Simulation summary

HSE06 run on Cu₂MgIn₂S₅ in Cm finished: calculated smallest direct gap = 1.29 eV
HSEsol run on Cs₂SnP₂ in Ibam finished: calculated smallest direct gap = 2.39 eV, calculated band gap with SOC = 2.07 eV, crystallographic density Dx = 4.10 g cm⁻³, formation energy with respect to competing phases = -1 meV/atom
HSE06 run on ZrGeO₄ in I4₁/a finished: calculated smallest direct gap = 5.98 eV, crystallographic density Dx = 6.07 g cm⁻³, formation energy with respect to competing phases = -15 meV/atom
HSE06 run on ScGaN2 in Pna21 finished: calculated smallest direct gap = 4.53 eV, calculated band gap with SOC = 4.52 eV
HSE06 run on RbYTe₂ in P6₃/mmc finished: calculated smallest direct gap = 2.91 eV
r²SCAN run on Y₄Ti₃SnO₁₄ in R-3m finished: calculated smallest direct gap = 3.54 eV
HSE06 run on ZnSb₂F₈ in P2₁/c finished: calculated smallest direct gap = 5.81 eV, calculated band gap with SOC = 5.60 eV
HSE06 run on SbAs2S4 in P1 finished: calculated smallest direct gap = 1.85 eV, calculated band gap with SOC = 1.66 eV
HSEsol run on In₂SbAs in P-4m2 finished: calculated smallest direct gap = 0.14 eV, calculated band gap with SOC = 0.00 eV, crystallographic density Dx = 5.76 g cm⁻³, formation energy with respect to competing phases = 25 meV/atom; vs lab value: InAs0.50Sb0.50 (alloy, zinc blende, F-43m): band gap 0.11 eV (film, 5 K, magneto-infrared transmission)
HSE06 run on α-GeSe finished: calculated smallest direct gap = 1.42 eV; vs lab value: smallest direct gap 1.15 eV (single crystal, room-temperature absorption)
HSE06 run on wurtz-kesterite Li₂ZnSnSe₄ finished: calculated smallest direct gap = 2.58 eV; vs lab value: band gap 1.87 eV (monoclinic)
HSE06 run on SiTeS in C2/m finished: calculated smallest direct gap = 2.55 eV